crystal, space group, system, functional, remark, result, measured
Nb₂CN, "P3̄m1, No. 164", -, PET-OMat-S (machine-learned potential), -, mean atomic volume 11.1 Å³/atom, -
Co2Ni2SiGe, P3m1, -, PBE, -, density of states N(E) averaged over approximately EF ± 0.2 eV 0.759 states/eV per atom; maximum site-projected spin moment 0.000 μ_B, -
HfZrN2, P-6m2, -0.5% uniaxial strain along [1-100], WC, doubtful, mean Fermi speed 4.698 10⁵ m/s, -
CoNi3Si8, C2/m, +2% uniaxial strain along [010], LDA, -, density of states N(E) averaged over approximately EF ± 0.4 eV 0.200 states/eV per atom; E_strained − E_unstrained 2.912 meV/atom; tension-positive uniaxial stress 3.902 GPa, -
HfZrNbN3, Imm2, -, SevenNet-0 (machine-learned potential), -, mean atomic volume 11.7 Å³/atom, -
LiMn4O8, R-3m, -, PET-OMat-S (machine-learned potential), -, mean atomic volume 11.5 Å³/atom, "LiMn4O8 (P213): volume = 10.42 Å³/atom (293 K, diffraction)"
Cd4SeTe3, P3m1, -2% biaxial strain in the (0001) plane, PBE, -, E_strained − E_unstrained 5.969 meV/atom; average in-plane stress (tensile positive) -1.383 GPa, -
Ge₃Si₃N₈, "R3, No. 146", -, PBEsol, doubtful: it includes the strain energy of another functional's geometry, formation energy -0.64 eV/atom, -